1. Al3BN4 (space group P-43m): PBEsol (remark: without LO-TO splitting) highest zone-center phonon 758 cm-1
2. TmAgTe2 (space group P-421m): r2SCAN formation energy -1.03 eV/atom
3. Rb2H2Te (space group C2/c): HSE06 computed band gap 3.88 eV
4. ZrAuLi (space group I4mm), in the ZrAuCu lattice: PBEsol (remark: doubtful: the average over energy may be far from the value at the Fermi level itself, and can even change the other way) density of states within about 0.2 eV of the Fermi level 0.541 states/eV per atom
5. Ga2InAsSb2 (space group Imm2), +4.5% uniaxial strain along [001]: PBEsol energy relative to the unstrained cell 10.07 meV/atom, uniaxial stress, positive in tension 2.607 GPa
6. Ta3WMo2 (space group P4/mmm): MS-B86bl density of states within about 0.2 eV of the Fermi level 0.679 states/eV per atom
7. FrLuS2 (space group P63/mmc): r2SCAN lowest optical phonon at the zone centre (negative if imaginary) 34.34 cm⁻¹, mean electronic relative permittivity 4.865, long-wavelength refractive index (mean over directions) 2.206, birefringence (extraordinary less ordinary index) -0.081
8. V6Ge2P (space group P-62m): PBEsol volume 13.1 Å³/atom
9. Ta2GaSi (space group R3m): r2SCAN formation energy 0.01 eV/atom
10. Ba2CuAgCd2S5 (space group Cm), ε_biax = +0.75% in the (001) plane: HSE06 lattice constant a 14.67 Å, lattice constant b 4.213 Å, lattice constant c 9.555 Å, density 5.173 g/cm³, mean distance to the nearest neighbour 2.599 Å, shortest distance from Cu to its first shell of neighbours 2.316 Å
11. CsSr2F5 (space group I4/mmm): PBEsol electron effective mass 0.52 m_e
12. perovskite KTaO3, starting from the P4mm structure: LDA volume 12.3 Å³/atom [measured: volume 12.69 Å³/atom (298 K, diffraction)]